[LDA] orthorhombic TiPdGe [Pnma, No. 62]: atomic volume = 15 Å³/atom; vs observed: TiPdGe (P-62m): volume = 15.52 Å³/atom (293 K, diffraction)
[BEEF-vdW] Mo2CrSi6 [C222]: atomic volume = 13 Å³/atom
[HSE06] orthorhombic KAg3ZrSe2S2 [Cmm2, No. 35], (001)-plane biaxial strain: +3%: atomic volume = 30 Å³/atom
[PET-OMAD-S (machine-learned potential)] trigonal Ge3Si2C [P3m1, No. 156], (10-10)-plane biaxial strain: -2%: atomic volume = 18 Å³/atom
[vdW-DF2] rhombohedral Zn5S3Se2 [R3m, No. 160], -1.5% axial strain in the [0001] direction: atomic volume = 23 Å³/atom
[PBEsol] orthorhombic InGa3As2P2 [Pmm2, No. 25]: atomic volume = 23 Å³/atom
[rigid-ion Morse (force field)] delafossite ScCuO2 [R-3m], +4.5% biaxial strain in the (11-20) plane: atomic volume = 14 Å³/atom; vs observed: unstrained ScCuO2 (R-3m): volume = 12.75 Å³/atom (diffraction)
[r²SCAN+rVV10] orthorhombic SO2 [Aea2, No. 41]: atomic volume = 17 Å³/atom; vs observed: volume = 18.45 Å³/atom (143 K, diffraction)